Computed values

Q: What does PBEsol give for AuPdS4V2 [P312, trigonal] (+1% uniaxial strain along [0001])?
A: The average volume per atom is 15.8 Å3/atom.

Task: estimate the SevenNet-0 (machine-learned potential) result for Ba2CuO6W [I4/mmm, tetragonal].
Answer: average volume per atom 14.1 Å3/atom
In experiments on Ba2CuO6W (I4/m), the volume is 13.37 Å³/atom (diffraction).

Task: estimate the r2SCAN result for CrMo8 [I4/mmm, tetragonal] (-1% biaxial strain in the (001) plane).
Answer: average volume per atom 15.0 Å3/atom

Q: What does PET-OMat-S (machine-learned potential) give for Ni5Pt3 [P4/mmm, tetragonal]?
A: The average volume per atom is 12.7 Å3/atom.

Q: What does r2SCAN give for In3AlP4 [R-3m] (-1.5% uniaxial strain along [0001])?
A: The average volume per atom is 19.5 Å3/atom.

Q: What does MACE-MPA-0 (machine-learned potential) give for TiCo [Pm-3m] (-1% biaxial strain in the (110) plane)?
A: The average volume per atom is 13.2 Å3/atom.

Q: What does MACE-MPA-0 (machine-learned potential) give for AlGaIn6O8Pt [F-43m, cubic]?
A: The average volume per atom is 15.2 Å3/atom.

Q: What does r2SCAN give for Ta4Ni [I4/m]?
A: The average volume per atom is 16.7 Å3/atom.

Q: What does r2SCAN give for C4Cr2NbTa [Imma, orthorhombic] (Imma order with 46% unlike pairs)?
A: The average volume per atom is 10.2 Å3/atom.

Task: estimate the PBEsol result for LuNbSe4 [C2/c] (+1% biaxial strain in the (001) plane).
Answer: average volume per atom 23.5 Å3/atom

Q: What does BLYP give for Al2AuLiSe4 [I-42m, tetragonal]?
A: The average volume per atom is 25.9 Å3/atom.

Task: estimate the MACE-MPA-0 (machine-learned potential) result for LaNaO6Pb2 [P4/mmm, tetragonal].
Answer: average volume per atom 15.3 Å3/atom

Q: What does LDA give for MoN4Ta2W [P3m1, trigonal] (at 2 GPa)?
A: The average volume per atom is 10.0 Å3/atom.

Task: estimate the SevenNet-0 (machine-learned potential) result for NbSn [I4/mmm, tetragonal] (+0.8% uniaxial strain along [001]).
Answer: average volume per atom 23.5 Å3/atom

Task: estimate the MS-PBEl result for O8Ru3Ta [C2/m, monoclinic] (at 5 GPa).
Answer: average volume per atom 10.8 Å3/atom

Q: What does rev-vdW-DF2 give for ZrV2Se4Te2 [P3m1]?
A: The average volume per atom is 23.1 Å3/atom.

Q: What does r2SCAN give for PtRhTa2 [Cmmm, orthorhombic]?
A: The average volume per atom is 15.9 Å3/atom.

Task: estimate the MACE-MPA-0 (machine-learned potential) result for BaCaTi2O6 [Pmm2] (+1.2% biaxial strain in the (100) plane).
Answer: average volume per atom 12.9 Å3/atom

Q: What does PET-OMat-S (machine-learned potential) give for AlBa2GeP [P2_1/m, monoclinic]?
A: The average volume per atom is 33.4 Å3/atom.

Task: estimate the HSE06 result for CdCsLaSe3 [Cmcm, orthorhombic].
Answer: average volume per atom 34.9 Å3/atom

Task: estimate the HSE06 result for Au3Ca2In2Pd [P3m1, trigonal] (at 2 GPa).
Answer: average volume per atom 21.5 Å3/atom

Task: estimate the SevenNet-l3i5 (machine-learned potential) result for CuGePSe [R3m, rhombohedral] (+1.5% biaxial strain in the (10-10) plane).
Answer: average volume per atom 21.2 Å3/atom

Task: estimate the SevenNet-l3i5 (machine-learned potential) result for Pt8Zr [I4/mmm, tetragonal].
Answer: average volume per atom 16.2 Å3/atom

Q: What does rVV10 give for C6H6S6 [P21/c] (+2.4% uniaxial strain along [010])?
A: The average volume per atom is 13.4 Å3/atom.
In experiments on unstrained C6H6S6 (P21/c), the volume is 13.81 Å³/atom (293 K, diffraction).